First-principles data

ScHfPd6 [P63/mmc], Y substituting for Sc, 1 in 4; HSE; density of states within about 0.4 eV of the Fermi level: 0.208 states/eV per atom
CuScY [P31m], neutral Cu vacancy (V_{Cu}) (3-fold site), 27-atom host supercell; HSE; density of states within about 0.4 eV of the Fermi level: 0.556 states/eV per atom
InRhZrMg [F-43m], neutral Zr vacancy (V_{Zr}), 32-atom supercell, referenced to the pure elements; AM05 (remark: doubtful: it includes the strain energy of another functional's geometry); formation energy: 0.53 eV
Tl2CaBr4 [P-1], neutral Tl vacancy (V_{Tl}), 35-atom supercell, referenced to the pure elements; DFT-LDA (remark: doubtful: it includes the strain energy of another functional's geometry); formation energy: 2.44 eV
orthorhombic magnesium silicon nitride [Pna21]; DFT-LDA; calculated widest gap near the Fermi level: 4.161 eV; calculated gap between filled and empty levels: 4.161 eV [lab value: band gap = 5.6 eV (wurtzite-type superstructure, orthorhombic, powder, X-ray absorption and emission spectroscopy)]
silicon phosphide [Pnnm]; GGA-PBEsol; volume: 20.0 Å³/atom [lab value: SiP (Cmc21): volume = 20.64 Å³/atom (293 K, diffraction)]
Hf4CN [I41md], P substitutional on N (P_{N}), 1 out of 6; r²SCAN; substitution energy: 2.33 eV
Pt2YBaP2 [P-3m1]; r²SCAN; lattice constant a: 4.147 Å; lattice constant c: 8.683 Å; density: 8.709 g/cm³; mean distance to the nearest neighbour: 2.671 Å; shortest distance between two atoms: 2.395 Å
In2Ag3Au4 [C2/m]; r2SCAN+rVV10; density of states within about 0.4 eV of the Fermi level: 0.287 states/eV per atom
ScZrF6 [Fm-3m], Nb substituting for Zr, 1 in 4; WC (remark: doubtful: it includes the strain energy of another functional's geometry); substitution energy: 3.27 eV
NaAg2Cl3 [I4/mmm], (100) surface, 5.8 Å film; r²SCAN; ionization potential: 5.56 eV
Ga2V6C [I4/mmm], (1 0 1) surface plane, 8.8 Å slab; DFT-LDA; work function: 4.57 eV